Simulation summary

Formula  Symmetry  System  experiment  Theory  Remark  Result
orthorhombic Si2CO6  C222  -  -  mBJ  doubtful  hole mass (harmonic mean over directions) 3.342 m_e
rhombohedral Ca3CrGaO6  R-3c  -  -  PBE+U  -  computed gap between filled and empty bands at the mesh's k-points, which can be wider than the band gap (0 if under 0.1 eV) 2.66 eV
orthorhombic KSn3P3  Pnma  -  -  DFT (PBE)  -  mean electron mass 0.33 electron masses
hexagonal magnesium sulfide  P6_3mc  -  MgS (Fm-3m): volume 17.61 Å³/atom (diffraction)  DFT-LDA  -  volume 21.9 Å³ per atom
cubic barium titanate  Pm-3m  (111) in-plane biaxial strain of +1.2%  unstrained BaTiO3 (Pm-3m): volume 12.89 Å³/atom (diffraction)  PBE+U  -  volume 13.5 Å³ per atom
Zn2In2S5  -  sheet, +2% biaxial strain in its plane  -  DFT (PBE)  -  energy relative to the unstrained cell 4.727 meV/atom; mean in-plane stress, positive in tension 2.878 N/m
rock-salt lead selenide  -  -  shear modulus 25.4 GPa, Young's modulus 64.8 GPa, C11 123.7 GPa (300 K), C12 19.3 GPa (300 K), C44 16 GPa (cubic), Poisson's ratio 0.291 (isotropic average of measured elastic constants)  PET-OMAD-S (machine-learned potential)  -  shear modulus (Hill average) 21.63 GPa; Young's modulus (Hill average) 56.37 GPa; elastic constant C11 123.6 GPa; elastic constant C12 9.79 GPa; elastic constant C44 9.78 GPa; Poisson's ratio (Hill average) 0.303
hexagonal WSeO6  P6/mmm  -  -  DFT-LDA  -  volume 13.6 Å³ per atom
scandium(III) telluride  -  isolated sheet  -  DFT-LDA  -  lowest optical phonon at the zone centre (negative if imaginary) 51.00 cm⁻¹
rhombohedral MgPbN2  R-3m  -  -  AM05  -  computed band gap 0.24 eV
CdMgTe2  P3m1  -  -  DFT (PBE)  -  density 4.600 g/cm³; mean distance to the nearest neighbour 2.833 Å; lattice constant a 4.643 Å; lattice constant c 7.577 Å; mean distance from the Mg site to its 4 nearest neighbours 2.824 Å
rhombohedral FeAlO3  R32  -  -  DFT (PBE)  not the ground state; doubtful: it includes the strain energy of another functional's geometry  energy of formation -2.07 eV per atom